r2SCAN predicts that tetragonal Al₈CaNi₄ (space group I4/mmm) has a mean interband ε2 from 800 to 2500 nm of 42.
r2SCAN predicts that tetragonal Cu₂Ni₅Sb (space group I4/mmm) has a formation energy of -0.02 eV per atom.
r2SCAN predicts that tetragonal Co₅Fe₄ (space group I4/mmm) has an interband ε2 (0.5 eV) of 35, an interband ε2 (0.75 eV) of 21, an interband ε2 (1 eV) of 17, an interband ε2 (1.25 eV) of 13, an interband ε2 (1.5 eV) of 15 and an interband ε2 (2 eV) of 16.
r2SCAN gives La2YHfP4 (space group P2/m) a nearest neighbours (Hf–P) of 2.71 Å, a nearest neighbours (Y–P) of 2.82 Å and a nearest neighbours (La–P) of 2.93 Å.
r²SCAN+rVV10 predicts that Cr4SnTe8 (space group R-3m) has a nearest neighbours (Cr–Te) of 2.72 Å and a nearest neighbours (Sn–Te) of 3.03 Å.
r2SCAN gives tetragonal AuIn₄Sc₅ (space group P4/mmm) a formation energy of -0.60 eV per atom.
r2SCAN predicts that BaPtAsO6 (space group P312) has a sunlight absorbed by an opaque piece of 85 %, a daylight through a 10 nm film of 85 % and a mean interband ε2 from 800 to 2500 nm of 1.8.
r2SCAN predicts that CoFeN2 (space group R3m) has a permittivity at 633 nm (ε1) of 0.23 and a permittivity at 633 nm (ε2) of 22.
r²SCAN+U predicts that Ba4YPu3O12 (space group P-1) has an electrons per atom (filled shells, Pu 5f) of 4.8, a band centre from the valence band top (filled shells, Pu 5f) of -1.58 eV, an electrons per atom (filled shells, O 2p) of 4.9 and a band centre from the valence band top (filled shells, O 2p) of -2.79 eV.
r²SCAN+rVV10 gives triclinic C₅H₆F₆O₂ (space group P1) an energy above hull of 245 meV/atom, a cohesive energy of 4.38 eV/atom and a density of 2.05 g/cm³.
HSE06 predicts that trigonal CdCl₆RbTl (space group P312) has a theoretical least direct gap of 3.71 eV, a theoretical band gap with spin-orbit coupling of 3.65 eV and a theoretical least direct gap with spin-orbit coupling of 3.69 eV.
In the lab, CdAl2Se4 (I-4) shows a band gap of 3.08 eV (13 K, optical energy gap). HSE06 gives defect chalcopyrite CdAl2Se4 (space group I-4) a theoretical least direct gap of 3.13 eV, a theoretical band gap with spin-orbit coupling of 2.99 eV and a theoretical least direct gap with spin-orbit coupling of 2.99 eV.
r2SCAN gives recoil-free γ-ray resonance absorption by europium-151 in monoclinic Al₃Eu₂Ni₂ (space group C2/m) an isomer shift against EuF3 (Eu) of -5.7 mm/s, a quadrupole coupling (Eu) of -24.03 mm/s, a field gradient Vzz (Eu) of -19.1 ×10²¹ V/m² and a field gradient's asymmetry (Eu) of 0.72.
r2SCAN gives LiTcF5 (space group C2/c) a quadrupole coupling size (Tc) of 48.5 MHz and a highest NQR line (Tc) of 8.08 MHz.
r²SCAN shifted to the HSE06 gap predicts that cubic perovskite rubidium lead fluoride (space group Pm3̄m) has an onset of direct absorption at 10 per μm of 4.60 eV, a direct absorption at 589 nm of 0.00 per μm and an efficiency of an ideal solar cell 0.5 μm thick by direct absorption of 0.0 %.
r²SCAN + SOC gives tetragonal Al₂BiP (space group I4̄2d) a valence split off energy of 1.17 eV, a valence spin splitting of 5 meV, a valence spin splitting coefficient α of 0.21 eV Å and a conduction spin splitting of 0.00 meV.